Computed values

Formula  Symmetry  Case  Method  Remark  Result  expt.
Sn3GeO8  P2  -  revPBE  doubtful: it includes the strain energy of another functional's geometry  heat of formation -1.4 eV atom⁻¹  -
ordered Sc₀.₅In₀.₂₅Ga₀.₁₂₅Al₀.₁₂₅N  Cm, no. 8  under uniaxial strain of +3% in the [010] direction  DFT-PBEsol  -  largest N–ligand distance in the first coordination shell 2.361 Å; average lateral strain -0.619 %  -
TaNbCN  P3m1  -  PET-MAD-S 1.6 (machine-learned potential)  -  K_0 268 GPa  -
FeCoPdAu  Pmmm, no. 47  -  DFT-PBE  -  density of states within about 0.2 eV of the Fermi energy 0.831 states/eV per atom; mean Fermi speed 3.157 10⁵ m/s; degree of spin polarisation around E_F -67.93 %; highest spin moment of any atom 3.029 μ_B  -
AgMg₂GaSe₄  Pmn2₁, no. 31  +2.4% (010) biaxial strain  CHGNet 0.3.0 (machine-learned potential)  -  E_strained − E_unstrained 3.824 meV per atom; average in-plane stress (σ_xx + σ_yy)/2 (tensile > 0) 1.040 GPa  -
Ti₄NbN₅  I4/mmm, no. 139  constrained to the Hf₄NbN₅ lattice  DFT (LDA)  doubtful  density of states within about 0.2 eV of the Fermi energy 0.528 states/eV per atom  -
ordered Sn₀.₁₂₅Si₀.₈₇₅  Cm, no. 8  -  GFN1-xTB (tight binding)  -  atomic volume 23 A^3/atom  -
Al4P2AsSb  Pmm2  -  SevenNet-l3i5 (machine-learned potential)  -  K_0 66 GPa  -
ScCu₂InO₄  C2/m, no. 12  under uniaxial strain of +3% in the [001] direction  DFT-PBEsol  -  lattice parameter along the a axis 11.52 Å; lattice parameter b 3.235 Å; lattice parameter c 5.840 Å; density 5.437 g cm⁻³; average nearest-neighbor distance ⟨d_NN⟩ 1.900 Å; distance from copper to the closest atom in its first coordination shell 1.815 Å  -
TiNbGe₂Si₂  C2, no. 5  strained +1.5% in shear between [010] and [100]  PET-OMAD-S (machine-learned potential)  -  E_strained − E_unstrained 1.069 meV per atom; σ_shear 1.521 GPa  -
wurtzite BN  -  +1.6% (112̄0) biaxial strain  DFT-PBE  -  electron effective mass m* 0.43 m_0  -
rock-salt InN  Fm-3m  -  rVV10  -  atomic volume 13 A^3/atom  InN (P63mc): volume = 15.39 Å³/atom (diffraction)